{"formula": "WPS5", "sg": "C2/c", "xc": "DFT-r2SCAN", "density of states within about 0.4 eV of the Fermi energy [states/eV per atom]": 0.333}
{"formula": "Al6P3AsSb2", "sg": "P3m1, No. 156", "case": "with the lattice vectors of Ga6P3AsSb2", "xc": "DFT-PBEsol", "bulk modulus B [GPa]": 74}
{"formula": "Ru4NiSi5", "sg": "C2/m", "xc": "LDA (VWN)", "density of states within about 0.2 eV of the Fermi energy [states/eV per atom]": 0.532}
{"formula": "chalcopyrite-type ZnSnP2", "case": "under biaxial strain of -1% in the (001) plane", "xc": "PBEsol+D3(BJ)", "strain energy per atom [meV/atom]": 1.582, "average in-plane stress (tensile positive) [GPa]": -1.158}
{"formula": "Co2Pt3Ni3", "sg": "Pm, No. 6", "xc": "DFT-PBEsol", "E_f [eV per atom]": -0.07}
{"formula": "Ruddlesden–Popper Sr3Ti2O7", "sg": "I4/mmm", "case": "+0.75% biaxial strain in the (100) plane", "xc": "DFT-r2SCAN", "volume [Å³ per atom]": 13.1, "experimental value": "unstrained Sr3Ti2O7 (I4/mmm): volume = 12.92 Å³/atom (diffraction)"}
{"formula": "MnNiP", "sg": "P4/nmm, No. 129", "xc": "WC", "volume [Å³ per atom]": 11.1}
{"formula": "AlO", "sg": "P41212, No. 92", "case": "with the lattice vectors of GaO", "xc": "DFT (LDA)", "hole effective mass (harmonic mean over directions) [m₀]": 2.322}
{"formula": "NpRh2Ge2", "sg": "I4/mmm", "case": "+1.5% uniaxial strain along [001]", "xc": "DFT-HSE06", "density of states within about 0.2 eV of the Fermi energy [states/eV per atom]": 0.335, "electron spin polarization in an energy window around EF [%]": 6.43, "largest on-site spin moment [Bohr magnetons]": 3.811}
{"formula": "ErLi2Au3", "sg": "P4/mmm", "xc": "SevenNet-l3i5 (machine-learned potential)", "remark": "not the ground state", "volume [Å³ per atom]": 18.6}
{"formula": "MnB", "sg": "Cmcm", "case": "+1.6% biaxial strain in the (010) plane, other dimensions held", "xc": "DFT-PBEsol", "net magnetization [μ_B/atom]": 0.85, "experimental value": "unstrained MnB (Cmcm): saturation moment per atom = 0.77 μB (10 K, vibrating-sample magnetometry)"}
{"formula": "IrRhCoCu", "sg": "P3m1, No. 156", "case": "parallel magnetic moments", "xc": "DFT-PBEsol", "calculated electronic band gap [eV]": 0.00}
{"formula": "Fe2PtCo3Ir2", "sg": "Pmmm, No. 47", "xc": "DFT (LDA)", "density of states within about 0.2 eV of the Fermi energy [states/eV per atom]": 1.419, "electron spin polarization in an energy window around EF [%]": 9.16, "largest on-site spin moment [Bohr magnetons]": 2.218}
{"formula": "MnNi3", "sg": "I4/mmm, No. 139", "xc": "DFT-r2SCAN", "density of states within about 0.2 eV of the Fermi energy [states/eV per atom]": 0.606, "electron spin polarization in an energy window around EF [%]": -59.76, "largest on-site spin moment [Bohr magnetons]": 3.604, "experimental value": "MnNi3 (Pm-3m): ordered moment = 3.5 μB (for Mn, roughly)"}
{"formula": "Ti3Si5C8", "sg": "P3m1, No. 156", "xc": "DFT-r2SCAN", "E_f [eV per atom]": -0.26}
{"formula": "Ta2Al3", "sg": "Cmcm, No. 63", "case": "at 10 gigapascals", "xc": "DFT-r2SCAN", "density of states within about 0.2 eV of the Fermi energy [states/eV per atom]": 0.534}
{"formula": "Co4PdCu", "sg": "P-6, No. 174", "xc": "DFT-r2SCAN", "polycrystalline P-wave velocity [km s⁻¹]": 5.303, "isotropic aggregate VS [km s⁻¹]": 2.386, "θD from elastic constants [K]": 353.4}
{"formula": "MoSn3Se8", "sg": "P3m1, No. 156", "case": "with the lattice vectors of MoSn3S8", "xc": "rev-vdW-DF2", "average nearest-neighbor distance [Å]": 2.642, "avg. NN distance at the Se site (3 neighbors) [Å]": 2.643}
{"formula": "Ba2Al2O5", "sg": "P4/mmm, No. 123", "case": "at 10 gigapascals", "xc": "DFT-HSE06", "a [Å]": 3.754, "c [Å]": 7.942, "D_calc [g/cc]": 6.063, "average nearest-neighbor distance [Å]": 2.029, "shortest Ba–neighbor distance in the first coordination shell [Å]": 2.640, "longest Ba bond length in the first coordination shell [Å]": 2.827}
{"formula": "CoNiPt2", "sg": "P-6m2, No. 187", "case": "with the lattice vectors of CoNiCu2", "xc": "DFT-PBEsol", "calculated electronic band gap [eV]": 0.00}
{"formula": "Hf2PdN", "sg": "Cmcm, No. 63", "case": "[100] axis strained by +3%, remaining dimensions unchanged", "xc": "HSE12s", "density of states within about 0.2 eV of the Fermi energy [states/eV per atom]": 0.518}
{"formula": "Fe2Al3", "sg": "P-3m1, No. 164", "xc": "DFT (LDA)", "remark": "not the ground state; doubtful", "bulk modulus B [GPa]": 88}
{"formula": "Ga8P7Sb", "sg": "I-42m", "case": "+1.6% biaxial strain in the (001) plane", "xc": "GFN1-xTB (tight binding)", "volume [Å³ per atom]": 23.5}
{"formula": "In2Al4Sb3As3", "sg": "P3m1, No. 156", "xc": "DFT-r2SCAN", "E_f [eV per atom]": -0.32}